Computed values

[RPBE] α-titanium (P63/mmc): V/N = 17.9 A^3/atom [lab value: volume = 17.66 Å³/atom (diffraction)]
[PBEsol] ordered Sn0.5Ge0.5O2, isolated sheet, uniaxially strained by +1.6% along a shortest lattice vector: in-plane lateral strain = -0.429 %
[PBE+rVV10L] CrFeGe (P-62m): net magnetic moment μ = 0.92 μB/atom
[MACE-MPA-0 (machine-learned potential)] CoGa4 (Im-3m): B_0 = 88 GPa
[HSE06@PBE] Pb2ZrSnO6 (Cm), +2.4% equibiaxial strain in (001), other strain components zero (remark: doubtful: the step to a band edge, which was taken from another method's bands, may not hold here): calculated E_g = 3.59 eV
[LDA] GeTiO3 (R-3): calculated E_g = 0.90 eV
[PBEsol] ordered Ga0.5In0.5As0.5Sb0.5 (R3m): electronic density of states near the Fermi level (within about 0.2 eV) = 0.115 states/eV per atom
[rigid-ion Morse (force field)] ordered Ge0.5Si0.5O2 (P2): V/N = 14.4 A^3/atom